Computed values

Task: estimate the GGA-PBEsol result for ordered Ta<sub>0.5</sub>Nb<sub>0.5</sub>Sb in P1 (Cm atomic arrangement).
Answer: volume per atom 21 Å^3/atom

Q: What does PBE+D3(BJ) give for CdI2-type PtSe<sub>2</sub> (under biaxial strain of -2% in the (0001) plane)?
A: The density of electronic states g(E) within roughly 0.2 eV on either side of the Fermi level is 0.242 states/eV per atom, the E(ε) − E(0) is 9.671 meV per atom and the average of the two in-plane principal stresses (tension taken as positive) is -3.927 GPa.

Task: estimate the GGA-PBE result for CuCdO<sub>2</sub> in P4/mmm.
Answer: density of electronic states g(E) within roughly 0.2 eV on either side of the Fermi level 0.198 states/eV per atom, average v<sub>F</sub> 6.069 10⁵ m/s, G<sub>H</sub> 47.41 GPa, Young's modulus (Voigt–Reuss–Hill average) 127.4 GPa, C<sub>11</sub> 282.9 GPa and C<sub>12</sub> 166.7 GPa

Q: What does PET-OMat-S (machine-learned potential) give for Al<sub>4</sub>CoPt<sub>3</sub> in R3 (remark: without LO-TO splitting)?
A: The highest optical phonon frequency at Γ is 360 cm⁻¹.

Task: estimate the revPBE result for TiO<sub>2</sub> in P4<sub>2</sub>/nmc.
Answer: volume per atom 11 Å^3/atom
When TiO2 (P42/mnm) is measured, the volume is 10.41 Å³/atom (diffraction).

Q: What does GGA-PBEsol give for SnLi<sub>3</sub>C<sub>2</sub> in Imm2 (at 4 gigapascals)?
A: The calculated band gap E<sub>g</sub> is 0.0 eV.

Q: What does GGA-PBE give for Ag<sub>5</sub>MnV in Cm (+2.25% shear deformation between [010] and [001]) (remark: not the ground state)?
A: The net spin moment is 1.0 μ_B/atom.

Task: estimate the MACE-MPA-0 (machine-learned potential) result for HfTi4N5 in I4/m (+1% uniaxial strain along [001]).
Answer: E(ε) − E(0) 1.470 meV per atom and uniaxial stress (tension positive) 4.570 GPa

Q: What does EAM (force field) give for TaMo in Pm-3m (+1% biaxial strain in the (111) plane) (remark: without LO-TO splitting)?
A: The highest optical phonon frequency at Γ is 180 cm⁻¹.

Task: estimate the r²SCAN result for In5Bi3 in I4/mcm (at 2 GPa).
Answer: calculated band gap E<sub>g</sub> 0.0 eV
In the lab, In5Bi3 (tetragonal, I4/mcm) at ambient pressure shows a band gap of 0 eV (a metal, no gap).

Q: What does GGA-PBE give for Mg3SSeTe in P3m1 (at 1 GPa)?
A: The volume per atom is 27 Å^3/atom.

Q: What does PBE+D3(BJ) give for Al4As3P in P-43m?
A: The enthalpy of formation is -0.5 eV per atom.

Task: estimate the rev-vdW-DF2 result for Mo<sub>2</sub>W<sub>2</sub>STe<sub>7</sub> in Cm.
Answer: reciprocal of the direction-averaged inverse hole effective mass 3.206 m_0

Q: What does GGA-PBEsol give for ordered Al<sub>0.75</sub>In<sub>0.25</sub>P in P-43m?
A: The lowest q = 0 optical phonon frequency ν<sub>opt</sub> (minus sign if imaginary) is 91.91 cm⁻¹, the ε<sub>∞</sub> (isotropic average) is 8.935, the long-wavelength refractive index n<sub>∞</sub> averaged over polarisation directions is 2.989 and the birefringence Δn (n<sub>e</sub> − n<sub>o</sub>) is 0.000.

Q: What does vdW-DF give for NaRbGeF<sub>6</sub> in P3m1?
A: The electron band mass is 0.72 m_0.

Task: estimate the GGA-PBEsol result for CuAg<sub>2</sub>Co in P2/m (under biaxial strain of +1.6% in the (010) plane).
Answer: largest Co–ligand distance in the first coordination shell 2.757 Å

Q: What does PBE+U give for Ca2MnP2O9 in C2/c?
A: The net spin moment is 0.2 μ_B/atom.

Q: What does LDA give for orthorhombic K5RbS6 in Amm2 (under biaxial strain of -1.5% in the (100) plane)?
A: The calculated lowest direct band-gap energy E<sub>dir</sub> is 1.464 eV.

Q: What does GGA-PBEsol give for AlGaSc<sub>2</sub>O<sub>6</sub> in R3 (remark: doubtful: it includes the strain energy of another functional's geometry)?
A: The enthalpy of formation is -3.0 eV per atom.

Task: estimate the GGA-PBE result for ordered CsCl<sub>0.5</sub>Br<sub>0.5</sub> in P4/mmm.
Answer: calculated band gap E<sub>g</sub> 4.4 eV

Q: What does rev-vdW-DF2 give for MgSiO<sub>3</sub> in R3m (remark: doubtful)?
A: The calculated band gap E<sub>g</sub> is 0.4 eV.
Experiment gives MgSiO3 (enstatite, Pbca) a band gap of 8.8 eV (300 K, normal-incidence specular reflectance).

Q: What does r²SCAN give for Ni<sub>3</sub>BaCs<sub>4</sub>F<sub>12</sub> in R-3m?
A: The largest local magnetic moment (spin contribution) is 1.760 μB.

Task: estimate the GGA-PBEsol result for a nanosheet of Hf<sub>3</sub>S<sub>4</sub>Se<sub>2</sub>.
Answer: EA 5.1 eV

Task: estimate the PET-OMat-S (machine-learned potential) result for Co<sub>7</sub>Mn in P4/mmm (under biaxial strain of -2.4% in the (001) plane).
Answer: volume per atom 11 Å^3/atom

Q: What does PET-OMAD-S (machine-learned potential) give for Al<sub>4</sub>W in Cm (ε_[001] = +1%, uniaxial)?
A: The E(ε) − E(0) is 0.960 meV per atom and the uniaxial stress (tension positive) is 1.892 GPa.

Task: estimate the r2SCAN+rVV10 result for cubic CdCsCl<sub>3</sub>.
Answer: bulk elastic modulus 39 GPa

Q: What does rev-vdW-DF2 give for In<sub>2</sub>PBr in P-6m2?
A: The enthalpy of formation is -0.2 eV per atom.

Q: What does GGA-PBE give for a nanosheet of ordered WS<sub>0.5</sub>Se<sub>1.5</sub> (ε<sub>yy</sub> = +3%, other strain components zero, y in-plane and ⊥ shortest lattice vector) (remark: doubtful)?
A: The reciprocal of the direction-averaged inverse hole effective mass is 0.422 m_0.

Task: estimate the PET-OMat-S (machine-learned potential) result for PbTlLi<sub>2</sub> in Fm-3m (cell parameters taken from Li<sub>2</sub>CdPb).
Answer: bulk elastic modulus 39 GPa

Q: What does PW91 give for PdCo<sub>2</sub> in Immm?
A: The net spin moment is 1.3 μ_B/atom.

Task: estimate the LDA result for SbBP2 in P3m1.
Answer: calculated band gap E<sub>g</sub> 0.0 eV

Q: What does PBE+D3(BJ) give for InB<sub>7</sub>N<sub>6</sub>P<sub>2</sub> in Cm?
A: The density of electronic states g(E) within roughly 0.4 eV on either side of the Fermi level is 0.097 states/eV per atom.